[r2SCAN] orthorhombic CaCrP [No. 62]: calculated direct band gap = 0.55 eV
[HSEsol] NaAgGeS3 [Cc]: total magnetic moment per atom = 0.00 μB per atom
[r²SCAN+rVV10] monoclinic lithium orthoantimonate [No. 13]: E_form = -2.07 eV atom⁻¹
[r2SCAN] hexagonal caesium dithionate [No. 186]: average volume per atom = 20.4 Å^3/atom; vs experimental value: volume 20.19 Å³/atom (diffraction)
[HSE06] rhombohedral NbSeBr [No. 160]: calculated direct band gap = 1.20 eV
[HSE06] sulvanite-type copper niobium sulfide [No. 215]: calculated direct band gap = 3.16 eV, density = 3.97 g/cm^3, E_hull (compound itself excluded from the hull) = -100 meV atom⁻¹
[r2SCAN] EuNiP [P63/mmc]: bulk modulus = 96 GPa
[r2SCAN] CoNi2Al4 [P4/mmm] (remark: the magnetic order is undecided): total magnetic moment per atom = 0.20 μB per atom
[r2SCAN] hexagonal Ti3B5C [No. 189]: bulk modulus = 268 GPa
[r²SCAN+rVV10] KCuSb2Se4 [Cmcm]: bulk modulus = 43 GPa
[r²SCAN0] cubic LiRaF3 [No. 221]: calculated direct band gap = 10.37 eV, density = 7.23 g/cm^3, E_hull (compound itself excluded from the hull) = -22 meV atom⁻¹
[PBE] CrF3 [Pm-3m]: average volume per atom = 14.1 Å^3/atom
[G0W0 from r²SCAN] tetragonal BaBe2N2 [No. 140]: calculated Eg,dir − Eg (G0W0, no excitonic effects) = 0.04 eV
[r²SCAN+rVV10] monoclinic Rb3Pt2Sc3S10 [No. 8]: average volume per atom = 25.0 Å^3/atom
[r²SCAN+rVV10] UOCl3 [Cmcm]: G-modulus = 20 GPa, elastic modulus (E) = 50 GPa
[HSE06] LiCaAlF6 [R3]: calculated direct band gap = 9.80 eV, density = 2.80 g/cm^3, E_hull (compound itself excluded from the hull) = 35 meV atom⁻¹; vs experimental value: LiCaAlF6 (P-31c): optical gap 10.7 eV (optical absorption edge); LiCaAlF6 (trigonal, P-31c): density 2.99 g/cm³ (300 K)